First-principles data

ScInN$_{2}$ (P3m1) by HSE06 → ΔH$_{f}$ -0.90 eV atom⁻¹
Sn$_{2}$InSb$_{3}$ (Cmcm) by r2SCAN → volume 28.7 A^3/atom
SnCo$_{2}$Dy$_{6}$ (Immm) by PBE → unit-cell edge length a 9.390 angstrom, lattice parameter b 9.658 angstrom, lattice constant c 9.943 angstrom
cubic antiperovskite SnCa$_{3}$O, uniaxially strained by -0.75% along [111] by HSE12s (remark: doubtful) → calculated VBM–CBM gap 0.39 eV
antifluorite magnesium germanide by rMS-RPBEl → volume 22.2 A^3/atom
ScInS2 (P-3m1) by r2SCAN → electronic DOS in a window of about ±0.2 eV centered on the Fermi energy 0.034 states/eV per atom, Voigt–Reuss–Hill shear modulus 22.24 GPa, E$_{VRH}$ 58.40 GPa, single-crystal elastic constant C11 94.57 GPa, single-crystal elastic constant C12 29.16 GPa, single-crystal elastic constant C13 27.97 GPa
Y2P (P4/nmm) by vdW-DF-cx → volume 22.7 A^3/atom
AuK$_{4}$H$_{3}$ (Fmmm) by PBEsol (remark: doubtful) → hole conductivity effective mass (directional harmonic mean) 1.937 m_e
C$_{6}$H$_{8}$As$_{2}$ (P2$_{1}$/c) by HSE06+D3 → calculated minimum direct band gap 1.834 eV, hole conductivity effective mass (directional harmonic mean) 0.493 m_e
tin carbide (P$\bar{6}$m2) by r2SCAN → ΔH$_{f}$ 1.64 eV atom⁻¹
Ba$_{2}$GeSe$_{2}$S$_{2}$ (P2$_{1}$/m) by PBEsol → electron band mass 0.54 m_e
NiZr$_{2}$SbP (P6$_{3}$/mmc), +1.2% equibiaxial strain in (0001) by v2-sregTM → electronic DOS in a window of about ±0.2 eV centered on the Fermi energy 0.552 states/eV per atom
Pb2CdBeTe4 (P3m1) by HSE06 → volume 36.5 A^3/atom
anti-Ruddlesden–Popper Bi$_{2}$Ca$_{4}$O, uniaxially strained by +1.5% along [100] by HSE06 → electron band mass 0.24 m_e
Pt$_{2}$Co$_{4}$Fe$_{2}$Mn (P3m1), -2% equibiaxial strain in (0001) by PBEsol+DMFT → maximum dynamically screened moment of a d shell in the paramagnetic state 2.059 Bohr magnetons, maximum instantaneous local moment of a d shell 2.758 Bohr magnetons
Hf2TiSi2 (C2/m) by HSE06 → ΔH$_{f}$ -0.75 eV atom⁻¹
vacancy-ordered double perovskite Rb2SeBr6 (Fm-3m), +2.4% uniaxial strain along [111] by LAK → calculated VBM–CBM gap 2.22 eV
Zr$_{3}$Si$_{5}$C$_{6}$Ge$_{2}$ (P3m1) by r2SCAN-L → electronic DOS in a window of about ±0.4 eV centered on the Fermi energy 0.225 states/eV per atom
HfCu$_{2}$Sr$_{2}$Se$_{5}$ (C2/m) by r2SCAN → calculated minimum direct band gap 0.508 eV
RbTe (Pbam), uniaxially strained by +0.8% along [100] by PBEsol → volume 38.1 A^3/atom
C$_{5}$FeO$_{5}$ (C2/c), under an applied pressure of 3 GPa by PET-MAD-S 1.6+D3(BJ) (machine-learned potential) → volume 12.7 A^3/atom; vs expt.: C5FeO5 (C2/c) at ambient pressure: volume = 16.01 Å³/atom (diffraction)
MnFe6Ge6 (Immm) by MACE-MPA-0 (machine-learned potential) (remark: without LO-TO splitting) → top zone-centre optical mode 312 1/cm
CaSr$_{4}$S$_{5}$ (I4/mmm) by PBEsol → single-crystal elastic constant C13 19.13 GPa, single-crystal elastic constant C33 125.6 GPa, single-crystal elastic constant C44 27.13 GPa, Poisson's ratio from the Hill-averaged bulk and shear moduli 0.232, polycrystalline longitudinal elastic wave velocity v$_{l}$ 5.372 km/s, polycrystalline shear wave velocity 3.174 km/s
L21 InPd$_{2}$Zr by WC → single-crystal elastic constant C44 66.63 GPa, Poisson's ratio from the Hill-averaged bulk and shear moduli 0.378, polycrystalline longitudinal elastic wave velocity v$_{l}$ 4.623 km/s, polycrystalline shear wave velocity 2.045 km/s, Debye temperature from elastic wave velocities 264.1 K; vs expt.: Debye temperature = 221 K (polycrystal, calorimetric, T^3 term of low-temperature heat capacity in 5 kOe)